calcium silver hafnium fluoride (Ca3AgHf3F20) (space group P63/m)
functional: r2SCAN0
formation energy: -3.9 eV per atom

yttrium zirconium nitride (Y2Zr2N3) (space group R-3m)
functional: DFT (r2SCAN)
shear modulus: 52 GPa
Young's modulus: 140 GPa

Ga2GeO5 (space group P-1)
functional: DFT (r2SCAN)
bulk modulus: 157 GPa

gamma-GeTe (space group Pnma)
functional: r2SCAN+rVV10
density: 6.22 g/cm³
energy above competing phases: 42 meV/atom
cohesive energy: 3.31 eV/atom
experiment: GeTe (R3m): cohesive energy = 589 kJ/mol (heats of formation); GeTe (rhombohedral, R3m): density = 6.19 g/cm³

Ca2Au3Ga2 (space group Cmcm), wavelength: 555, thickness: 200
functional: DFT (PBEsol)
yellowness b*: 2
chroma C*: 2
share of sunlight that a flat surface absorbs: 35 %
transmittance of daylight through a film 200 nm thick: 0.00 %
width of the hyperbolic range of photon energy: 0.00 eV
contrast of the reflectance between polarisations at 555 nm: 27 points

copper scandium telluride (Cu2ScTe3) (space group C2/m), (20-1) slab
functional: r2SCAN+rVV10
work function: 5.1 eV

intermetallic Pm3Er (space group P63/mmc)
functional: DFT (PBEsol)
formation energy: 0.0 eV per atom

zircon-type HfSiO4
functional: DFT (r2SCAN)
lattice thermal conductivity along a at 300 K by the Boltzmann equation in r2SCAN: 19.34 W/(m K)
lattice thermal conductivity along b at 300 K by the Boltzmann equation in r2SCAN: 19.34 W/(m K)
lattice thermal conductivity along c at 300 K by the Boltzmann equation in r2SCAN: 22.25 W/(m K)
free path beyond which half of the heat is carried at 300 K by the Boltzmann equation in r2SCAN: 88.9 nm
mean lattice thermal conductivity with one isotope of each element at 300 K by the Boltzmann equation in r2SCAN: 20.45 W/(m K)
share of the heat-carrying phonons' scattering that is by four-phonon collisions at 300 K by the Boltzmann equation in r2SCAN: 3.0 %
experiment: thermal conductivity = 11 W/(m K) (polycrystal, 295 K)

Y4SnN3 (space group P63/mmc)
functional: the Boltzmann equation for a metal (on r2SCAN's electron-phonon coupling, with PBEsol's spin-orbit correction)
mean free path of electrons at 300 K in r2SCAN, with any correction for spin-orbit coupling: 12.0 nm
phonon-limited resistivity at 300 K: 28.89 μΩ cm
resistivity at 300 K of a square wire 8 nm wide in r2SCAN, with any correction for spin-orbit coupling: 39.4 μΩ cm
Drude lifetime of the electrons at 300 K in r2SCAN, with any correction for spin-orbit coupling: 15.5 fs
ratio of the highest to the lowest resistivity by direction in r2SCAN, with any correction for spin-orbit coupling: 6.70
phonon-limited resistivity at 300 K along the best direction in r2SCAN, with any correction for spin-orbit coupling: 20.70 μΩ cm

garnet-type Ca3Ga2Ge3O12
functional: r2SCANh, of the electrons alone, at long wavelengths
birefringence: 0.000
refractive index: 1.834
experiment: refractive index = 1.814 (powder, at 589 nm, grain immersion)

CoMoTeO6 (space group P21212)
functional: r2SCAN+U+rVV10
density: 5.44 g/cm³
energy above competing phases: 12 meV/atom

chalcopyrite MgGeP2
functional: Boltzmann equation in r2SCAN
share of the lattice thermal conductivity that is tunnelling between modes at 300 K by the Boltzmann equation in r2SCAN: 0.93 %
ratio of the lattice thermal conductivity in r2SCAN at 300 K in the best direction to that in the worst: 1.15
lattice thermal conductivity in r2SCAN at 300 K in the worst direction: 22.57 W/(m K)
mean width of the phonons, as a share of their frequency, in r2SCAN at 300 K: 0.7 %
mean lattice thermal conductivity at 300 K by the Boltzmann equation in r2SCAN: 23.66 W/(m K)